Computed values

| formula | symmetry | system | method | remark | result | experiment |
|---|---|---|---|---|---|---|
| orthorhombic tridymite (silica) | C222_1, #20 | +1.5% uniaxial strain along [100], other dimensions held | PBEsol+D3 | - | computed electronic band gap 5.99 eV | unstrained SiO2 (amorphous, fused silica): band gap 8.9 eV |
| NiAs-type iron(II) oxide | - | +4.5% uniaxial strain along [11-20], other dimensions held | PBE | - | net spin moment 0.00 μB/atom | - |
| strontium titanate | Amm2, #38 | +1.5% uniaxial strain along [001] | LDA | doubtful | strain energy 2.278 meV per atom; uniaxial stress (+ tensile, − compressive) 3.911 GPa | - |
| ordered WS1.5Se0.5 | - | two-dimensional crystal, +1% uniaxial strain in its plane, at right angles to a shortest lattice vector | optB88-vdW | doubtful | E_vac − E_CBM 3.71 eV | - |
| Cd4Te3Se | P-43m | - | PBEsol | - | effective mass of electrons 0.05 mₑ | - |
| O6 Sn1 Sr2 Ti1 | C2/m, #12 | - | MACE-MPA-0 (machine-learned potential) | - | heat of formation -2.84 eV per atom | - |
| Bi2 Cr1 V1 | P-3m1, #164 | +1.6% biaxial strain in the (0001) plane, other dimensions held | PBEsol | - | net spin moment 1.23 μB/atom | - |
| ordered Sn0.25Si0.75 | P-4m2, #115 | - | SevenNet-l3i5 (machine-learned potential) | - | lowest Γ-point phonon frequency excluding acoustic modes (imaginary reported as negative) 128.1 1/cm | - |
| Ge3 Si2 Sn1 | Imm2, #44 | -1.2% biaxial strain in the (001) plane | PBE | - | longest Sn–X distance (X = first-shell neighbor) 2.662 Å; strain component in the direction normal to (001) 0.896 % | - |
| V6GeSi | Pm-3 | +0.5% uniaxial strain along [001] | PBE | - | computed electronic band gap 0.00 eV | - |
| Bi1 K2 Nb1 O6 | Fm-3m, #225 | - | PBE | - | average volume per atom 14.3 Å³ per atom | - |
| Cd4MnSe5 | R3m | at 2 GPa | PBEsol | - | cell parameter a 4.228 Å; unit cell dimension c 51.42 Å; mass density 5.630 g/cm³; mean nearest-neighbour (NN) spacing 2.567 Å | - |
| ordered GaTe0.5Se0.5 | P-6m2, #187 | - | PBE+D3(BJ) | - | heat of formation -0.40 eV per atom | - |
| C3 Mo1 Si2 | Imm2, #44 | -1.5% uniaxial strain along [100] | MACE-MPA-0 (machine-learned potential) | - | average volume per atom 11.4 Å³ per atom | - |
| Ti3SiO8 | C2/m | - | PBEsol | - | mean Ti-site bond distance (CN = 6) 1.954 Å | - |
| α-tin monoxide | - | - | PBE+D3(BJ) | - | average volume per atom 17.5 Å³ per atom | volume 18.13 Å³/atom (296 K, diffraction) |
| ordered Zn0.5Cd0.5SiO3 | Cm, #8 | +0.75% biaxial strain in the (010) plane | PBEsol | - | strain energy 1.174 meV per atom; average in-plane normal stress (+ tensile, − compressive) 2.913 GPa | - |
| As3 Ga1 In2 | Imm2, #44 | +6.75% shear strain between [001] and [100] | AM05 | - | strain energy 15.08 meV per atom; shear stress component 2.723 GPa | - |
| B2 MgAu | - | - | PBE | - | DOS near E_F (about ±0.2 eV) 0.273 states/eV per atom; average v_F 13.04 10⁵ m/s; G_VRH 35.33 GPa; E_VRH 92.74 GPa; c11 107.8 GPa; c12 69.78 GPa | - |
| MnPd3B2C2 | P-6m2 | - | LDA | - | net spin moment 0.18 μB/atom | - |
| Ge1 Ni3 Pd1 Si3 | Pm, #6 | +2% biaxial strain in the (100) plane | SCAN | - | DOS near E_F (about ±0.2 eV) 0.285 states/eV per atom; strain energy 9.444 meV per atom; average in-plane normal stress (+ tensile, − compressive) 4.932 GPa | - |
| Au4 Cd1 Na2 S4 | Ibam, #72 | - | vdW-DF-cx | - | computed electronic band gap 1.41 eV | - |
| anatase (titanium dioxide) | - | -1% biaxial strain in the (110) plane | Buckingham (force field) | - | lowest Γ-point phonon frequency excluding acoustic modes (imaginary reported as negative) 219.2 1/cm | - |
| MoB-type tungsten monoboride | - | -3% uniaxial strain along [110] | SevenNet-0 (machine-learned potential) | - | average volume per atom 10.5 Å³ per atom | unstrained WB (I41/amd): volume 10.27 Å³/atom (diffraction) |